Computed values

When unstrained CuO (C2/c) is measured, the volume is 10.13 Å³/atom (diffraction). When CuO (space group P4₂/mmc, No. 131) (-1% axial strain in the [110] direction) is calculated with AM05, the mean atomic volume is 11 Å^3/atom.

When NaSbO₃ (space group R3c, No. 161) is calculated with DFT-LDA (remark: doubtful), the average nearest-neighbor distance is 2.024 Å, the cell length c is 13.24 Å and the mean bond length between the Sb site and its 6 nearest neighbours is 1.974 Å.

We ran DFT-LDA on HfZrO₄ (space group Pc, No. 7) (under biaxial strain of +1% in the (100) plane) and found that its mean atomic volume is 11 Å^3/atom.

When GaB₃N₃As (space group Pmm2, No. 25) (in the GaB₃N₃P lattice) is calculated with PBE+D3(BJ), the average nearest-neighbor distance is 1.545 Å and the mean bond length between the As site and its 3 nearest neighbours is 1.838 Å.